Calculations on stishovite (SiO2) [P42/mnm] with GGA-PBEsol yield a formation energy of -2.82 eV per atom. In experiments on it, the formation enthalpy is -874.4 kJ/mol (stishovite, 298 K).

With DFT-LDA, we obtain for Sc2InAlN4 [Cmmm] a calculated smallest direct gap of 0.748 eV.

Calculations on BaSr2Ca3As6 [R32] with DFT-LDA yield a formation energy of -1.13 eV per atom.

With r2SCAN meta-GGA, we obtain for Ba2AuCu [Fm-3m] a lowest optical phonon at the zone centre (negative if imaginary) of 51.20 cm⁻¹, an electron-phonon coupling constant λ of 0.643 and an electrons' mean free path at 300 K of 4.266 nm.

With GGA-PBEsol, we obtain for Rb2TlInO4 [P2/m] a static dielectric constant of 12.9.

With PBEsol+D3(BJ), we obtain for AgI [P-3m1] a volume of 29.0 Å³ per atom. When AgI (P6mm) is measured, the volume is 34.45 Å³/atom (diffraction).

Calculations on CdSn2Se2Te [P3m1] with r2SCAN-L yield a density of states within about 0.2 eV of the Fermi level of 0.024 states/eV per atom.

With r2SCAN meta-GGA, we obtain for LaMnSbO6 [P312] a net magnetic moment of 0.33 μB per atom.

With WC, we obtain for LaYAuZn [P4mm] a formation energy of -0.57 eV per atom.

With SOGGA, we obtain for BaCu2AsP [I4mm] a volume of 18.8 Å³ per atom.

Calculations on InGa3Te2S2 [P3m1] ([1-100], [11-20] shear strain component = +2.25%) with r2SCAN+D3(BJ) yield a mean distance to the nearest neighbour of 2.506 Å, a shortest distance from In to its first shell of neighbours of 2.607 Å and a longest distance from In to its first shell of neighbours of 2.761 Å.

With optB88-vdW, we obtain for SrPdSb [P63/mmc] a density of states within about 0.2 eV of the Fermi level of 0.877 states/eV per atom.

With r2SCAN meta-GGA, we obtain for Ge13C [I-4m2] a density of states within about 0.4 eV of the Fermi level of 0.074 states/eV per atom.

Calculations on AgAuHgSiSeTe3 [P1] with HSE06 hybrid DFT yield a mean electron effective mass of 0.12 electron masses.

Calculations on MgHgTe2 [I-42d] with DFT-LDA yield a calculated smallest direct gap of 0.600 eV.

With HSE06 hybrid DFT, we obtain for AlGaS2Te [Cc] a volume of 25.9 Å³ per atom.